Relaxed structures from a DFT study of interstitial W in LiNbO3 (R3c)

They can include metastable forms and reference structures, such as a clean host or a free molecule. Learned potentials proposed many of the starting structures, and made any amorphous part.

A periodic cell (Li16Nb16O48W), relaxed in DD-RSH-CAM with forces of up to 0.14 eV/Å left:
81
Lattice="-5.1376 -8.8986 0 -10.2753 0 0 -5.1376 -2.9662 -9.2559" pbc="T T T"
W -7.68 -7.401 -8.872
Nb -17.973 -10.106 -8.656
Nb -10.008 -5.995 -8.675
Nb -12.822 -10.381 -8.573
Li -10.363 -8.904 -8.594
Nb -15.552 -6.049 -8.626
O -14.409 -10.607 -7.671
O -9.291 -10.419 -7.701
O -12.136 -8.873 -7.71
O -14.458 -7.193 -7.666
O -11.855 -6.244 -7.652
O -9.603 -4.477 -7.673
O -11.738 -2.708 -7.653
O -6.673 -2.721 -7.66
O -9.309 -7.527 -7.558
O -14.84 -4.329 -7.644
O -17.099 -8.745 -7.51
O -6.911 -5.98 -7.506
Li -12.846 -4.446 -7.166
Li -15.256 -8.887 -6.931
Li -7.723 -4.325 -6.935
Li -10.149 -8.927 -6.493
Nb -10.393 -2.953 -6.351
Nb -12.722 -7.282 -6.34
Nb -5.056 -3.037 -6.316
Nb -7.664 -7.386 -6.095
O -13.863 -8.697 -5.381
O -13.43 -5.871 -5.386
O -11.257 -4.267 -5.371
O -13.737 -3.153 -5.38
O -8.61 -3.196 -5.369
O -15.965 -10.346 -5.34
O -10.813 -10.298 -5.313
O -11.22 -7.662 -5.317
O -6.117 -4.195 -5.341
O -8.652 -8.711 -5.2
O -16.324 -7.547 -5.211
O -8.374 -5.892 -5.24
Li -15.369 -5.849 -4.861
Li -12.776 -10.343 -4.774
Li -17.901 -10.364 -4.692
Li -10.282 -5.971 -4.676
Nb -15.235 -8.896 -4.01
Nb -12.788 -4.416 -3.959
Nb -7.803 -4.291 -4.015
Nb -10.284 -8.997 -3.888
O -6.693 -9.147 -3.054
O -11.825 -5.734 -3.085
O -6.698 -5.704 -3.06
O -4.186 -4.635 -3.122
O -12.166 -2.909 -3.091
O -11.878 -9.121 -2.986
O -14.703 -7.373 -3.007
O -9.665 -7.365 -3.02
O -9.333 -4.621 -3.006
O -7.087 -2.915 -3.018
O -9.22 -1.268 -3.016
O -4.123 -1.312 -2.948
Li -7.716 -7.423 -2.478
Li -12.772 -7.43 -2.38
Li -5.144 -2.953 -2.387
Li -10.231 -2.916 -2.361
Nb -5.233 -5.907 -1.896
Nb -10.214 -5.992 -1.697
Nb -2.424 -1.371 -1.712
Nb -7.681 -1.469 -1.526
O -8.25 -8.832 -0.758
O -11.284 -7.216 -0.77
O -11.019 -4.458 -0.773
O -3.349 -2.854 -0.783
O -11.147 -1.684 -0.75
O -13.403 -8.828 -0.688
O -6.054 -7.137 -0.723
O -8.653 -6.129 -0.736
O -13.802 -5.928 -0.74
O -5.681 -4.44 -0.728
O -8.71 -2.755 -0.685
O -6.035 -1.753 -0.709
Li -7.65 -4.339 -0.045
Li -10.157 -0.029 -0.014
Li -5.191 -0.026 -0.028
